Calculated properties

compound & space group & case & method & remark & result & experiment \\
\hline
TaMoC & P4/nmm & - & r2SCAN & - & atomic volume 12.8 Å^3/atom & - \\
Sr3Nb2As4 & Pnma & - & r2SCAN & - & density 4.99 g/cm³; signed distance to the hull of all other phases (positive above) 137 meV atom⁻¹; cohesive energy Ec 4.27 eV/atom; DOS(EF) 0.22 per eV per atom & - \\
SbAsTe2Se & Pnma & - & r²SCAN+rVV10 & - & ΔEf -0.11 eV/atom & - \\
Sr3HfO5 & Fm-3m & - & r2SCAN & - & density 4.95 g/cm³; signed distance to the hull of all other phases (positive above) 219 meV atom⁻¹; cohesive energy Ec 6.02 eV/atom & - \\
In2AlAsP2 & R-3m & - & r²SCAN+rVV10 & - & magnetic moment per atom 0.00 μ_B/atom & - \\
Ba3V4Ag3 & P-1 & - & r2SCAN & - & density 5.61 g/cm³; signed distance to the hull of all other phases (positive above) 67 meV atom⁻¹; cohesive energy Ec 3.43 eV/atom; DOS(EF) 0.97 per eV per atom & - \\
ZrTi2Ni3As & P1 & NSP calculation & r2SCAN & - & atomic volume 14.4 Å^3/atom & - \\
Mn3WN4 & P-43m & - & r2SCAN & - & maximum on-site magnetic moment 3.73 μ_B; spontaneous magnetization 0.00 T; energy of the lowest non-ferromagnetic order relative to the ferromagnetic state -380 meV per magnetic atom & - \\
Mn2ZnAl & I4/mmm & - & r2SCAN & - & bulk modulus K 99 GPa & - \\
SbAsS3 & P-1 & - & r2SCAN & the crystal is unstable & energy liberated on incorporation of O2 3.87 eV per molecule & - \\
manganese diboride (MnB2) & R-3m & - & r2SCAN & - & shear modulus G 185 GPa; elastic modulus 417 GPa & - \\
AlCr2TiN4 & R-3m & - & r2SCAN & - & atomic volume 8.9 Å^3/atom & - \\
MgSO3·5H2O & P-1 & - & r²SCAN+rVV10 & - & shear modulus G 14 GPa; elastic modulus 37 GPa & - \\
Fe2MoO5 & P21/m & - & r²SCAN+U & - & magnetic moment per atom 0.00 μ_B/atom & - \\
CdZn2TeSe2 & Cc & - & AMSET (on r²SCAN's bands) & - & electron mobility μn in the solar cell 482.7 cm2/V·s; hole mobility in the cell 35.7 cm2/V·s & - \\
Cs2KOsO6 & Fmm2 & - & HSE06 & - & calculated smallest direct gap 2.77 eV & - \\
Na4MgWO6 & Fdd2 & - & r²SCAN+rVV10 & - & magnetic moment per atom 0.00 μ_B/atom & - \\
MnVBO4 & Pnma & - & r²SCAN+U & - & shear modulus G 77 GPa; elastic modulus 200 GPa & - \\
MnGaB & Pmmn & - & r2SCAN & - & density 6.44 g/cm³; signed distance to the hull of all other phases (positive above) 56 meV atom⁻¹; cohesive energy Ec 4.34 eV/atom; DOS(EF) 0.34 per eV per atom & - \\
Fe3Ni3Sb4 & P-3m1 & - & r²SCAN+rVV10 & - & atomic volume 16.7 Å^3/atom & - \\
Rb2LiSc3S6 & R-3m & - & r²SCAN+rVV10 & - & atomic volume 21.9 Å^3/atom & - \\
K8Ag2WS8(110) surface & C2 & - & r2SCAN & may be polar & surface energy σ 0.23 J/m2 & - \\
Sr12Pb4Po3Te13 & R3m & - & HSE06 & - & calculated smallest direct gap 1.72 eV & - \\
Pr2CoNiC2 & I41/amd & - & r2SCAN & 4f moments left out & maximum on-site magnetic moment 1.23 μ_B; spontaneous magnetization 0.10 T; absolute value of the spin polarization at EF 6 %; energy of the lowest non-ferromagnetic order relative to the ferromagnetic state 7 meV per magnetic atom & - \\
ScTi3O6 & I213 & - & r²SCAN+U & - & maximum on-site magnetic moment 0.73 μ_B; spontaneous magnetization 0.31 T; energy of the lowest non-ferromagnetic order relative to the ferromagnetic state 6 meV per magnetic atom & - \\
Sn5Te4 & P3m1 & - & r²SCAN+rVV10 & - & atomic volume 32.1 Å^3/atom & - \\
Li3NbTe4(321) surface & P-43m & - & r2SCAN & perhaps lowered by a distortion & surface energy σ 0.26 J/m2 & - \\
WMn4B2 & Cmmm & - & r2SCAN & - & bulk modulus K 181 GPa & - \\
Pt3Ag3C4 & P-3 & NSP calculation & r2SCAN & - & atomic volume 12.1 Å^3/atom & - \\
Cd2SnSiAs4 & I-4 & - & G0W0 from HSE06 with spin-orbit coupling & - & signed inversion gap at the G0W0 level (negative when bands are inverted) 1.01 eV; G0W0 class margin 1.01 eV & - \\
aluminium phosphate (AlPO4) & C2/m & - & r2SCAN & - & atomic volume 9.7 Å^3/atom & AlPO4 (P3121): volume = 12.89 Å³/atom (diffraction) \\
CoSc2VN4 & Cmcm & - & r2SCAN & - & maximum on-site magnetic moment 0.55 μ_B; spontaneous magnetization 0.08 T; absolute value of the spin polarization at EF 44 %; energy of the lowest non-ferromagnetic order relative to the ferromagnetic state 17 meV per magnetic atom & - \\